Simulation summary

| Formula | Symmetry | System | Method | V/N [A^3/atom] | experimental value |
|---|---|---|---|---|---|
| PuO₂ | I4₁/amd, #141 | - | PBEsol | 16.6 | PuO2 (Fm-3m): volume 13.09 Å³/atom (diffraction) |
| Ir₇Ge | Fm-3m, #225 | - | SevenNet-l3i5 (machine-learned potential) | 14.5 | - |
| Rb₂LiNF₆ | Fm-3m, #225 | - | PBEsol | 12.9 | - |
| Ga2Al3P5 | Cm | - | HSE06 | 20.4 | - |
| PtSn₄ | Ccce, #68 | +1% [100] uniaxial strain | LAK | 25.8 | unstrained PtSn4 (Ccce): volume 23.39 Å³/atom (diffraction) |
| Sc₂O₃ | Pbcn, #60 | - | r2SCAN | 11.4 | Sc2O3 (Ia-3): volume 11.96 Å³/atom (diffraction) |
| Ba₃CaHf₂Se₈ | P-3m1, #164 | - | r2SCAN | 33.6 | - |
| CsCl-type PdAl | - | +0.5% [111] uniaxial strain | EAM (force field) | 16.1 | - |
| Ge5SiC4 | Imm2 | at 9 GPa | r2SCAN | 13.0 | - |
| Zr₂Re₂STe₇ | P3m1, #156 | - | r2SCAN+rVV10 | 27.4 | - |
| Li₃TaNb₂Co₃Al₃ | Imm2, #44 | ordered, space group Imm2, 33% unlike pairs | SevenNet-0 (machine-learned potential) | 13.6 | - |
| La2Pd3Au4 | Fmmm | -2% biaxial strain in the (100) plane | r2SCAN | 19.6 | - |